Simulation summary

orthorhombic Cu6GaPb [Pmm2], -2% axial strain in the [100] direction by DFT-PBEsol → volume 13.6 Å³/atom
trigonal NbReS4 [P-3m1] by PBE+D3(BJ) → volume 17.9 Å³/atom
trigonal CoO6Zn5 [P3m1], -1% (0001) biaxial strain by SevenNet-l3i5 (machine-learned potential) → volume 12.3 Å³/atom
monoclinic HfO8Ti3 [P2/m], -1.2% (001) biaxial strain by GFN1-xTB (tight binding) → volume 9.7 Å³/atom
hexagonal Co3Rh [P-6m2] by PET-OMat-S (machine-learned potential) → volume 11.8 Å³/atom
trigonal MoNbS2Se2 [P3m1], -3.6% (0001) biaxial strain by GFN1-xTB (tight binding) (remark: doubtful: it relaxed to a cell whose proportions differ from the given one's by over 8%) → volume 16.8 Å³/atom
cubic STO [Pm-3m] by PET-OMAD-S (machine-learned potential) → volume 11.8 Å³/atom; vs measured: volume = 11.85 Å³/atom (diffraction)
orthorhombic MoW [Cmmm] by DFT-PBEsol → volume 15.5 Å³/atom
orthorhombic Mo2NbS8W [Imm2], +0.5% (010) biaxial strain by r2SCAN+D3(BJ) → volume 18.4 Å³/atom
LaYH2O4 [Pm] by DFT-PBEsol → volume 11.9 Å³/atom
CoAuB2 [Amm2] by MACE-MPA-0 (machine-learned potential) → volume 10.1 Å³/atom
tetragonal As4GaInY2 [P4/mmm] by PET-OMAD-S (machine-learned potential) → volume 23.0 Å³/atom
Cr2FeRuN [P4/mmm], at 1.5 GPa by DFT-PBEsol → volume 10.4 Å³/atom
ScInGe [F-43m] by DFT-r2SCAN → volume 24.3 Å³/atom
monoclinic Cr2O6SbY [C2/c] by PBE+U → volume 12.7 Å³/atom
Cd3S2Se [P3m1] by PET-MAD-S 1.6 (machine-learned potential) → volume 26.5 Å³/atom
monoclinic STa3Te7W [Pm] by rev-vdW-DF2 → volume 25.4 Å³/atom
AgCuIn2 [Pmm2] by DFT-PBEsol → volume 18.7 Å³/atom
tetragonal lanthanum ditelluride [P4/nmm] by r2SCAN+D3(BJ) → volume 31.7 Å³/atom; vs measured: volume = 31.74 Å³/atom (diffraction)
orthorhombic BaBiPd2Sb [Pmm2], -1.2% (001) biaxial strain by SevenNet-0 (machine-learned potential) → volume 26.0 Å³/atom
WCrTe4 [P-6m2], +1.2% biaxial strain in the (0001) plane by rev-vdW-DF2 → volume 25.8 Å³/atom
tetragonal hafnium titanate [I4_1md], +2.25% (001) biaxial strain by DFT (LDA) → volume 11.4 Å³/atom
trigonal tellurium [P3_121] by PBE+D3 → volume 33.1 Å³/atom; vs measured: volume = 33.99 Å³/atom (diffraction)
rhombohedral Co3NiSi8 [R-3m], at 20 GPa by GFN1-xTB (tight binding) → volume 12.5 Å³/atom
orthorhombic copper peroxide [Cmcm], at 20 GPa by PBE+D3(BJ) → volume 8.3 Å³/atom; vs measured: CuO2 (Fmmm) at ambient pressure: volume = 18.93 Å³/atom (diffraction)
tetragonal NbTaTe8 [P422] by LAK → volume 32.0 Å³/atom
rhombohedral O6ScTi2Y [R32], at 4.5 GPa by MACE-MPA-0 (machine-learned potential) → volume 11.1 Å³/atom
TiW5 [Cmmm] by EAM (force field) → volume 16.1 Å³/atom
wurtzite aluminum antimonide [P6_3mc], -2.25% (10-10) biaxial strain by DFT-r2SCAN → volume 28.6 Å³/atom; vs measured: unstrained AlSb (F-43m): volume = 28.86 Å³/atom (diffraction)
zinc-blende GaSb [F-43m] by DFT-r2SCAN → volume 28.7 Å³/atom
NbWS4 [P-6m2] by rev-vdW-DF2 → volume 18.6 Å³/atom
trigonal ClSbSn [P3m1], at 4 GPa by PBE+D3(BJ) → volume 27.0 Å³/atom